When Ba substituting for Sr in SrTa3O6 (space group R3m) (1 in 5) is calculated with HSE06, the near-Fermi-level density of states (DOS, window half-width ≈ 0.4 eV) is 0.251 states/eV per atom. We ran r2SCAN on Ru substituting for Fe (next to 1 Co, 10 Fe and 3 Pd) in Fe6CoPd (space group R-3m) (1 in 24) and found that its energy of substitution is 0.85 eV. We ran PET-MAD-S 1.6 (machine-learned potential) on BiInF6 (space group R-3) (remark: doubtful: it relaxed to a cell whose proportions differ from the given one's by over 8%) and found that its VRH shear modulus G is 13.85 GPa, its isotropic Young's modulus in the Voigt–Reuss–Hill (VRH) scheme is 32.55 GPa, its C11 is 26.31 GPa, its C12 is 0.41 GPa, its C13 is 19.08 GPa and its C33 is 59.10 GPa. When a 2D sheet of ZrPt2S2Se4 (space group Cm) (2-layer slab) is calculated with optB88-vdW, the conduction-band effective mass is 0.58 m_0. We ran HSE06 on a (10-10) slab of CdHgS2 (space group R-3m) (d_slab = 5.9 Å) and found that its calculated VBM–CBM gap is 1.03 eV. We ran HSE06+D3(BJ) on Bi2SSeTe (space group C2/m) and found that its calculated VBM–CBM gap is 0.58 eV. Measurements on CeAgAs2 (orthorhombic HfCuSi2 derivative, Pbcm) find an ordered moment of 1 μB (powder, for Ce, neutron diffraction). When CeAgAs2 (space group P4/nmm) is calculated with PBEsol, the near-Fermi-level density of states (DOS, window half-width ≈ 0.2 eV) is 1.865 states/eV per atom, the spin polarization near the Fermi level is 57.26 % and the maximum local spin moment is 0.288 μB. We ran r2SCAN+D3(BJ) on a neutral Cu interstitial in ZrTa2Pt2Se10 (space group P3m1) (45-atom cell) and found that its near-Fermi-level density of states (DOS, window half-width ≈ 0.4 eV) is 0.217 states/eV per atom. We ran r2SCAN on Ba2CaAu (space group P4/mmm) and found that its near-Fermi-level density of states (DOS, window half-width ≈ 0.4 eV) is 0.983 states/eV per atom. When a (110) slab of Pd7SnP2 (space group Fmmm) (d_slab = 4.0 Å) is calculated with HISS, the WF is 4.69 eV. We ran OFR2 on the neutral W_i defect in hP16-WB3 (48-atom supercell, B-rich conditions) (remark: doubtful: it includes the strain energy of another functional's geometry) and found that its ΔE_f is 2.70 eV. We ran r2SCAN on Co4Pd3Pt3Ni2 (space group P1) and found that its formation energy from the elements is -0.04 eV per atom.